First-principles data

[r2SCAN] CoGeY [P63/mmc, #194] (remark: doubtful: it relaxed to a cell whose proportions differ from the given one's by over 8%): volume = 18 Å³ per atom
[PBEsol] FeSi (iron monosilicide) [P21/c, #14], uniaxial strain ε = +1.6% along [100]: volume = 11 Å³ per atom
[r²SCAN+rVV10] Bi2O4Zn [C2/m, #12] (remark: doubtful: it relaxed to a cell whose proportions differ from the given one's by over 8%): volume = 15 Å³ per atom
[PBEsol] AlAs4B3 [R3m, #160]: volume = 16 Å³ per atom
[r2SCAN] CdCu2SeSnTe3 [Cm, #8], uniaxial strain ε = -1% along [100]: volume = 29 Å³ per atom
[r2SCAN] BaTiO3 (barium titanate) [Amm2, #38]: volume = 13 Å³ per atom [experiment: volume 12.85 Å³/atom (diffraction)]
[PET-OMat-S (machine-learned potential)] GaO5SrTa [C2/c, #15]: volume = 14 Å³ per atom
[PET-MAD-S 1.6 (machine-learned potential)] As3Ga2In2P [Cc, #9], 58% unlike-species pairs, P1 ordering: volume = 25 Å³ per atom
[PET-MAD-S 1.6+D3(BJ) (machine-learned potential)] C4Cl6 [C2/m]: volume = 25 Å³ per atom
[MEAM (force field)] Co4FeNi8 [C2/m, #12], P = 4 GPa: volume = 11 Å³ per atom
[MACE-MPA-0 (machine-learned potential)] Ag4Sc5Sn [P4/mmm, #123]: volume = 21 Å³ per atom
[PBEsol] ordered Mg0.5Cd0.5Te [R3m, #160]: volume = 34 Å³ per atom
[rMS-RPBEl] BaGe2 (barium digermanide) [P6/mmm, #191]: volume = 29 Å³ per atom [experiment: BaGe2 (I41/amd): volume 27.76 Å³/atom (diffraction)]
[PBEsol] Cd7Pt [Fm-3m, #225]: volume = 19 Å³ per atom
[MACE-MPA-0 (machine-learned potential)] Bi2CaO6 [P-31m, #162]: volume = 15 Å³ per atom
[HSE06] HgGaSbSe [R3m]: volume = 29 Å³ per atom